Calculated properties

Al3As2P (space group P3m1), -2% biaxial strain in the (10-10) plane; PET-OMat-S+D3(BJ) (machine-learned potential); mean atomic volume 21.3 Å³/atom
B3N2P (space group Imm2); GGA-PBEsol; mean atomic volume 7.6 Å³/atom
MoTa3 (space group P4/mmm); GGA-PBEsol; mean atomic volume 17.0 Å³/atom
TiWAlC (space group P-6m2); GGA-PBEsol; mean atomic volume 13.2 Å³/atom
AgIr2Ni (space group P4/mmm); GGA-PBEsol; mean atomic volume 13.8 Å³/atom
SnCl4 (space group I4/mmm); PBE+D3(BJ); mean atomic volume 27.0 Å³/atom
rock-salt hafnium monocarbide (space group Fm-3m); r²SCAN; mean atomic volume 12.5 Å³/atom
ilmenite-type magnesium metagermanate (space group R-3); GGA-PBEsol; mean atomic volume 9.8 Å³/atom; vs measured: volume 9.67 Å³/atom (diffraction)
fcc scandium dihydride; r²SCAN; mean atomic volume 9.0 Å³/atom; vs measured: volume 9.12 Å³/atom (diffraction)
WMoCAl (space group P3m1); GGA-PBEsol; mean atomic volume 12.9 Å³/atom
zinc(II) selenide; rev-vdW-DF2; mean atomic volume 23.5 Å³/atom; vs measured: volume 22.76 Å³/atom (diffraction)
fluorite-type cobalt disilicide (space group Fm-3m), at 10 GPa; vdW-DF-cx; mean atomic volume 12.2 Å³/atom; vs measured: CoSi2 (Fm-3m) at ambient pressure: volume 12.87 Å³/atom (diffraction)